First-principles data

Calculations on InPd$_2$ [No. 160] with LDA (VWN) (remark: doubtful) yield a Fermi-surface average of v$_F$ of 6.216 10⁵ m/s.
With r2SCAN, we obtain for Sn$_2$CaAs [No. 123] (remark: doubtful) a Fermi-surface average of v$_F$ of 8.287 10⁵ m/s.
Calculations on InAgPdNi [No. 47] with rMS-RPBEl (remark: doubtful) yield a Fermi-surface average of v$_F$ of 4.656 10⁵ m/s.
Calculations on CuSr [No. 166] with rev-vdW-DF2 (remark: doubtful) yield a Fermi-surface average of v$_F$ of 4.305 10⁵ m/s.
With WC, we obtain for Ba2CoGa [R3m] (on the lattice of Ba2PtGa) (remark: doubtful) a Fermi-surface average of v$_F$ of 1.846 10⁵ m/s.
Calculations on AgV [No. 129] (in the unit cell of TiAg) with r2SCAN (remark: doubtful) yield a Fermi-surface average of v$_F$ of 3.477 10⁵ m/s.
Calculations on ZnSn [C2/m] with PBEsol (remark: doubtful) yield a Fermi-surface average of v$_F$ of 13.31 10⁵ m/s.
Calculations on V [Im-3m] (+0.75% uniaxial strain along [111]) with BLYP yield a Fermi-surface average of v$_F$ of 3.720 10⁵ m/s, an orientationally averaged unscreened plasma frequency of 7.941 eV, a Drude ħω_p (ab-plane component) of 7.933 eV, a bare c-axis plasma frequency ω$_p$,c of 7.956 eV, a direction-averaged ρλ of 3.511 10⁻¹⁶ Ω m² and a ρ$_{0λ}$ within the basal plane of 3.522 10⁻¹⁶ Ω m². As measured, unstrained V (Im-3m) has a plasma energy of 4.92 eV (from infrared Drude fit, optical), a plasma energy of 5.2 eV and a plasma energy of 4.9 eV (295 K, Drude fit).
Calculations on BiSbAs2 [R3m] (+1% uniaxial strain along [1-100], other dimensions held) with optPBE-vdW (remark: doubtful) yield a Fermi-surface average of v$_F$ of 4.604 10⁵ m/s.
Calculations on AlZnAgSc [No. 216] with PBEsol yield a Fermi-surface average of v$_F$ of 7.931 10⁵ m/s, a Hill shear modulus of 37.67 GPa, an E$_{Hill}$ of 100.5 GPa, an elastic constant C$_{11}$ of 124.1 GPa, an elastic constant C$_{12}$ of 88.87 GPa and an elastic constant C$_{44}$ of 62.28 GPa.
With LDA, we obtain for CaBa$_3$ [No. 65] (remark: doubtful) a Fermi-surface average of v$_F$ of 2.718 10⁵ m/s.
With LDA, we obtain for AlPt$_2$Mg [No. 123] (remark: doubtful) a Fermi-surface average of v$_F$ of 9.829 10⁵ m/s.
With HSE06, we obtain for ZnTi$_2$La [No. 123] a Fermi-surface average of v$_F$ of 3.187 10⁵ m/s.
Calculations on ScZrRh2 [P4/mmm] with LDA (remark: doubtful) yield a Fermi-surface average of v$_F$ of 3.890 10⁵ m/s.
With mBEEF, we obtain for InSc$_2$S [No. 160] (remark: doubtful) a Fermi-surface average of v$_F$ of 3.614 10⁵ m/s.
Calculations on CuV [No. 123] with PBEsol yield a Fermi-surface average of v$_F$ of 3.944 10⁵ m/s.
Calculations on Ga$_2$MgGe [No. 123] with PBEsol+D3(BJ) (remark: doubtful) yield a Fermi-surface average of v$_F$ of 9.321 10⁵ m/s.
Calculations on Bi$_2$GaIn [No. 25] with TASK (remark: doubtful) yield a Fermi-surface average of v$_F$ of 10.89 10⁵ m/s.
With LDA, we obtain for AlInY$_2$ [No. 38] (remark: doubtful) a Fermi-surface average of v$_F$ of 2.689 10⁵ m/s.
Calculations on ZrPd [P4/nmm] (on the lattice of TaPd) with PBEsol+SOC (remark: doubtful) yield a Fermi-surface average of v$_F$ of 3.662 10⁵ m/s.
Calculations on Sc2RuIn [P4/mmm] with LDA+SOC (remark: doubtful) yield a Fermi-surface average of v$_F$ of 5.234 10⁵ m/s.
With MS-B86bl, we obtain for CsCl-type IrTi (remark: doubtful) a Fermi-surface average of v$_F$ of 3.018 10⁵ m/s.
With PBEsol+SOC, we obtain for AgCu [No. 164] (remark: doubtful) a Fermi-surface average of v$_F$ of 11.31 10⁵ m/s.
Calculations on AlAu$_3$ [No. 123] with PBEsol (remark: doubtful) yield a Fermi-surface average of v$_F$ of 10.50 10⁵ m/s.
Calculations on ferrous sulfide (FeS) [No. 194] with r2SCAN (remark: doubtful) yield a Fermi-surface average of v$_F$ of 2.750 10⁵ m/s.
With LDA, we obtain for SnLa$_3$ [No. 221] (remark: doubtful) a Fermi-surface average of v$_F$ of 3.501 10⁵ m/s.
With r2SCAN+SOC, we obtain for TaGe [No. 63] (remark: doubtful) a Fermi-surface average of v$_F$ of 3.606 10⁵ m/s.
With HSE06, we obtain for SrPb2Bi [P4/mmm] (+1.6% biaxial strain in the (110) plane, other dimensions held) a Fermi-surface average of v$_F$ of 6.843 10⁵ m/s, an E$_{strained}$ − E$_{unstrained}$ of 4.016 meV/atom and a mean in-plane stress σ$_∥$ (positive = tensile) of 1.316 GPa.
Calculations on GaInZrY [No. 99] with optB88-vdW (remark: doubtful) yield a Fermi-surface average of v$_F$ of 2.871 10⁵ m/s.
With HSE06, we obtain for Al$_2$AgAu [No. 123] (remark: doubtful) a Fermi-surface average of v$_F$ of 10.95 10⁵ m/s.
With AM05, we obtain for InLi$_2$ [No. 139] (in the unit cell of Mg$_2$In) (remark: doubtful) a Fermi-surface average of v$_F$ of 8.956 10⁵ m/s.
Calculations on LiSrBa [No. 107] with HISS (remark: doubtful) yield a Fermi-surface average of v$_F$ of 3.608 10⁵ m/s.